Task: estimate the GGA-PBEsol result for BaCaHf2O6 (space group Pmm2) (at 6 GPa).
Answer: average volume per atom 13.5 Å³ per atom

Task: estimate the MACE-MPA-0+D3(BJ) (machine-learned potential) result for MgCaOS (space group Pm) (Pm ordering, 67% unlike pairs) (remark: doubtful: the cells may differ in a second way, such as a distortion that only some of them made, so their differences needn't come from the stated change).
Answer: average volume per atom 17.0 Å³ per atom

Q: What does PET-OMAD-S+D3(BJ) (machine-learned potential) give for Ga₂In₂SSe₃ (space group R3m) (+1.6% (0001) biaxial strain)?
A: The average volume per atom is 24.8 Å³ per atom.

Q: What does AM05 give for In₂Cu₃Li (space group P3̄m1)?
A: The average volume per atom is 18.0 Å³ per atom.

Task: estimate the GFN1-xTB (tight binding) result for wurtzite GaN (+0.8% (101̄0) biaxial strain).
Answer: average volume per atom 13.1 Å³ per atom
Experimentally, unstrained GaN (P63mc) has a volume of 11.52 Å³/atom (diffraction).

Task: estimate the GGA-PBE result for ordered Hg₀.₅Cd₀.₅S (space group P3m1).
Answer: average volume per atom 26.5 Å³ per atom

Task: estimate the r²SCAN result for PbIn₃Ag₃Sb (space group Pm).
Answer: average volume per atom 24.6 Å³ per atom

Task: estimate the PET-OMAD-S (machine-learned potential) result for InLiO₂ (space group I4₁/amd).
Answer: average volume per atom 10.9 Å³ per atom

Q: What does r²SCAN give for AlSc₂YN₄ (space group I4/mmm)?
A: The average volume per atom is 11.6 Å³ per atom.

Task: estimate the LDA result for NbTi₃C₄ (space group P4̄3m) (under uniaxial strain of -2% in the [110] direction).
Answer: average volume per atom 12.7 Å³ per atom

Task: estimate the LDA result for Li2TiMoO6 (space group R-3).
Answer: average volume per atom 9.6 Å³ per atom

Q: What does rev-vdW-DF2 give for AlBP2 (space group C2/m) (at 2 GPa)?
A: The average volume per atom is 14.3 Å³ per atom.